Computed values

At the DFT-r2SCAN level, the (101̄2) face of GaTi₃N₂ (gallium titanium nitride) in P6₃/mmc, No. 194 shows a workfunction of 3.44 eV.
At the DFT-r2SCAN level, the (001) face of Ag-In compound AgIn in Pnma, No. 62 shows a γ_surf of 0.59 J/m2.
At the r²SCAN, against HSE06's band edges level, Na on Mg's site in rock-salt MgSe in Fm-3m (remark: with a trapped carrier that spread in a larger cell) shows an acceptor ionisation energy (E_A − E_V) of 0.34 eV and a depth of the defect's deepest level from the nearer band edge of 0.34 eV.
According to r²SCAN+rVV10, Ge2 Hg1 Sb4 Zn1 in I4̄, No. 82 has an equilibrium crystal shape (ECS) elongation of 1.03, a flatness of the minimum-surface-energy crystal shape of 1, a fraction of the Wulff shape covered by the predominant {hkl} family of 30 %, an average surface energy γ_avg of the Wulff particle of 0.59 J/m2, a ΔE_f (5 nm particle) of 0.174 eV/atom and a Wadell sphericity of the Wulff polyhedron of 0.97.
At the DFT-HSE06 level, In1 La7 N16 O8 Ta8 in Cm, No. 8 shows a magnetization M of 0.00 μB/atom.
According to RPBE, Ta2Nb5Ir in I4/mmm has an adsorption energy of atomic hydrogen at the GGA-RPBE level of -0.853 eV.
At the DFT-r2SCAN level, ZrTa₂C₃ (zirconium tantalum carbide) in Immm, No. 71 shows a cell volume per atom of 11.7 A^3/atom.
At the r²SCAN+U level, Ca₂MnF₆ (calcium manganese fluoride) in P4₂/mnm, No. 136 shows a modulus of rigidity (G) of 26 GPa and an elastic modulus of 69 GPa.
According to DFT-r2SCAN, the Hf-Fe-Al compound HfFeAl₅ in P4/mmm, No. 123 has a mean E_vac for a set of vacancies of 1.15 eV.
According to DFT-r2SCAN, interstitial B in CrB-type ZrSi has a binding energy for single-B insertion of -1.69 eV, a volume occupied by a single inserted B atom of 8.0 Å³ and a ΔM_tot of the cell on adding one B atom of 0.00 μB.
According to r²SCAN, averaged at 300 K, over all directions, InGa2N3 in Cmc21 has an average hole effective mass of 1.52 m_e.
At the DFT-r2SCAN level, As2 Ba2 Mg1 O8 in P2₁/c, No. 14 shows a magnetization M of 0.00 μB/atom.
According to an estimate of Ce³⁺'s light (r²SCAN+U ΔSCF and a learned potential's force constants), Cs₃Sr₂Cl₇ (cesium strontium chloride) in I4/mmm, No. 139 (remark: in a strongly distorted host) has an estimated Stokes shift of the Ce³⁺ emission of 0.22 eV and a predicted full width at half maximum of each of the two Ce³⁺ emission sub-bands at 300 K of 184 meV.
According to the study of doping limits (r²SCAN+rVV10, against HSE06's band edges), orthorhombic GeS in Pnma has an E_CBM − E_pin for n-type doping of 0.64 eV, a lowest Fermi level attainable by p-type doping, referenced to the VBM of -0.28 eV and a doping limit (lesser of n-type and p-type) of -0.28 eV.
At the r²SCAN, averaged at 300 K, over all directions level, B1 Cs1 Se3 in P2₁/c, No. 14 shows an average hole effective mass of 1.64 m_e.
At the DFT-r2SCAN level, the Dy-Au-Ga compound Dy₂Au₃Ga₅ in Ibam, No. 72 (remark: 4f moments left out) shows a magnetization M of 0.00 μB/atom.
At the the study of a defect (r²SCAN, against HSE06's band edges) level, O vacancy in MgGeTeO6 in P-31c shows a defect formation energy (DFE) with E_F at the center of the band gap, under defect-favoring growth conditions of 2.25 eV.
At the DD-r²SCANH with spin-orbit coupling level, CuZn₂AlS₄ (copper zinc aluminum sulfide) in I4̄2m, No. 121 shows a calculated bandgap energy of 3.25 eV.
At the DFT-HSE06 level, Mg5 S4 Se1 in I4/mmm, No. 139 shows a calculated bandgap energy of 3.51 eV.
At the r²SCAN+rVV10 level, the (11-23) surface of Pd15P2 in R-3 shows a γ_surf of 1.87 J/m2.
Experiment gives AlN (P63mc) an electron affinity of 1.9 eV and an ionisation energy of 9.5 eV (air-exposed epitaxial film, unchanged after sputter and anneal, synchrotron ARUPS). According to r²SCAN+rVV10, the (101̄0) face of wurtzite AlN has a semilocal EA of 1.36 eV and an ionisation potential from a semi-local functional of 6.22 eV.
According to r²SCAN's bands with HSE06's correction to the gap (with spin-orbit coupling), Ag2 Si1 Te4 Zn1 in I4̄, No. 82 (temperature: 300, carriers: electrons, doping: 19) has a calculated band-gap energy (incl. SOC) of 1.39 eV.
According to r²SCAN+rVV10, SrGaGe2 in P-3m1 has a cell volume per atom of 23.7 A^3/atom.
According to DFT-HSE06, Ag₃CuTa₁₂O₃₂ (silver copper tantalum oxide) in P2, No. 3 (NM calculation) has a ρ of 9.57 g/cm³.
According to DFT-r2SCAN, NaGaSe2 in Pna21 has a magnetization M of 0.00 μB/atom.
At the r²SCAN+U level, LaCuO₃ (lanthanum copper oxide) in Pm3̄m, No. 221 shows a magnetization M of 0.00 μB/atom.
According to DFT-r2SCAN, the dilute limit of Mg doping in Hf₃Ge₂ (hafnium germanide) in P4/mbm, No. 127 has a Ge-site substitutional solution enthalpy of Mg of 1.77 eV, a solution energy of Mg on the Ge site at saturation of 1.77 eV, a ΔV per Mg-for-Ge substitution of 6.0 Å³ and a binding energy E_bind of the Mg–vacancy pair (Mg on the Ge sublattice) of -0.38 eV.
According to DFT-PBEsol, the (130) face of ZrGe₂ (zirconium germanide) in Cmcm, No. 63 has a γ_surf of 1.47 J/m2.
According to DFT-r2SCAN, the Tm-Ni-In compound TmNiIn₄ in Cmcm, No. 63 has an E_f of -0.37 eV/atom.
At the DFT-r2SCAN level, Ni3Se8 in R-3 shows a modulus of rigidity (G) of 41 GPa and an elastic modulus of 100 GPa.
According to DFT-r2SCAN, TiMoN₂ (titanium molybdenum nitride) in P6₃/mmc, No. 194 has a modulus of rigidity (G) of 199 GPa and an elastic modulus of 497 GPa.
According to DFT-r2SCAN, Ru5Ir4 in R-3m has a ρ of 17.02 g/cm³, an E_hull (compound itself excluded from the hull) of 34 meV atom⁻¹, a cohesive energy per atom of 6.68 eV/atom and a N(E_F) of 0.77 per eV per atom.